First-principles data

At the r2SCAN level, the (11-20) surface of Pb2Cd2SnSe5 (R-3m) (8.4 Å film) shows a mean distance to the nearest neighbour of 2.721 Å, a distance between the film's outermost nuclei of 7.000 Å and a shortest distance between two atoms of 2.633 Å.

At the PBEsol level, TiGe2O6 (C222) shows an electron effective mass of 1.92 electron masses.

According to r2SCAN, Mn substituting for Cu in Ti3Cu2O (P4132) (1 in 8) (remark: doubtful) has a net spin moment of the cell of 0.117 μB.

At the MACE-MPA-0 (machine-learned potential) level, a neutral N vacancy in InAl2NP2 (I-4m2) (30-atom cell, from the pure elements) shows a formation energy of 2.91 eV.

At the HSE06+D3(BJ) level, a sheet of AlB7N4P4 (Cm) (1 layer) (remark: doubtful: the k-mesh, or the interpolation on it, may be too coarse) shows a work function of 4.95 eV.

According to HSE03+SOC, TaW2Mo(110) (Fm-3m) (film 9.0 angstroms in thickness) has a work function of 4.75 eV.

According to SevenNet-l3i5 (machine-learned potential), a neutral Ni monovacancy (5-fold site) in ordered Ni2Ge0.5Si0.5 (P4mm) (24-atom cell, chemical potentials of the pure elements) has a formation energy of 0.73 eV.

At the r2SCAN+D3(BJ) level, a neutral Rh vacancy in LiZrRhSn (F-43m) (32-atom cell, from the pure elements) shows a formation energy of 3.95 eV.

According to r2SCAN+rVV10, ZrSn2PtSe8 (C2) has a calculated smallest direct gap of 0.757 eV.

According to PBEsol, ScFe6Ge4 (R-3m) (remark: not the ground state) has a lowest optical phonon at the zone centre (negative if imaginary) of 82.90 cm⁻¹.

At the r2SCAN+D3(BJ)-ATM level, Ta substituting for Sn in ZnSnSb2 (I-42d) (1 in 8) shows a net spin moment of the cell of 1 μB and a largest spin moment on one atom of 0.638 μB.

At the MACE-MPA-0 (machine-learned potential) level, a neutral H interstitial in Ti3Hf2C2N3 (R-3m) (40-atom cell, from the pure elements) shows a formation energy of 1.09 eV.

At the HSE06 level, a (11-20) surface slab of LiSn3BiTe5 (thickness t ≈ 9 Å (ordered-cell indices), Ge substitution at the outermost Sn sites) shows a calculated smallest direct gap of 0.903 eV.

At the PBEsol level, BaVS3(110) (C2221) (film 5.7 angstroms in thickness) shows a magnetic moment of 0.10 μB per atom.

At the PBEsol level, V3Zn2N(001) (P4132) (film 8.1 angstroms in thickness) shows a work function of 4.11 eV.

At the PBEsol level, ellisite (Tl3AsS3) shows a volume of 25.7 Å³ per atom. As measured, it has a volume of 26.41 Å³/atom (diffraction).